Calculated properties

[PET-OMat-S (machine-learned potential)] KNa2Au3AsP (P1): formation energy = -0.5 eV/atom
[MS-PBEl] NaAgI6 (P-1), -0.75% biaxial strain in the (001) plane: electron effective mass = 1.07 m_e
[GGA-PBEsol] Tl2S (C2/m, monoclinic): volume = 28 Å³/atom [experiment: Tl2S (R3): volume = 28.71 Å³/atom (diffraction)]
[revTPSS] SnCd3S3Te (Amm2, orthorhombic): density of states within about 0.2 eV of the Fermi level = 0.130 states/eV per atom
[GGA-PBEsol] Ni3Sb2 (Ibam): density of states within about 0.2 eV of the Fermi level = 0.481 states/eV per atom
[GGA-PBEsol] Pd3MoSi2 (P4/mmm, tetragonal): density of states within about 0.2 eV of the Fermi level = 0.627 states/eV per atom, shear modulus (Hill average) = 44.48 GPa, Young's modulus (Hill average) = 124.6 GPa, elastic constant C11 = 269.8 GPa, elastic constant C12 = 157.8 GPa, elastic constant C13 = 194.9 GPa
[GGA-PBEsol] rock-salt GaTe, +0.75% [001] uniaxial strain: theoretical band gap = 0.0 eV [experiment: GaTe (C2/m): band gap = 1.79 eV (roughly, extrapolated from 10 K, by photoreflectance, on a single crystal)]
[GGA-PBEsol] NiCuSbS3 (P212121, orthorhombic), +1% equibiaxial strain in (001): volume = 18 Å³/atom
[r²SCAN] InNb6Ti (Amm2, orthorhombic): lattice constant a = 3.370 Å, lattice constant b = 9.303 Å, lattice constant c = 9.324 Å, density = 8.181 g/cm³, mean distance to the nearest neighbour = 2.819 Å, shortest distance from Ti to its first shell of neighbours = 2.764 Å
[r²SCAN] ScBi3Ru2O9 (C2/m), at 20 GPa: change in volume = -10.31 %
[GGA-PBEsol] TaCsCl3 (P63/mmc, hexagonal): volume = 26 Å³/atom
[GGA-PBEsol] MnLaGe (Pmmn, orthorhombic), collinear uudd ordering: magnetic moment = 0.0 μB/atom
[r²SCAN] C6H12Te2 (P-1, triclinic) (remark: doubtful: it includes the strain energy of another functional's geometry): formation energy = 0.0 eV/atom
[SevenNet-0 (machine-learned potential)] VTaCN (R-3m, rhombohedral): lowest optical phonon at the zone centre (negative if imaginary) = 44.08 cm⁻¹
[r2SCAN+D3(BJ)] C8O4S2 (Pnnm, orthorhombic) (remark: doubtful): electron effective mass = 2.72 m_e
[r²SCAN] CuSrSb (P4/nmm, tetragonal): formation energy = -0.7 eV/atom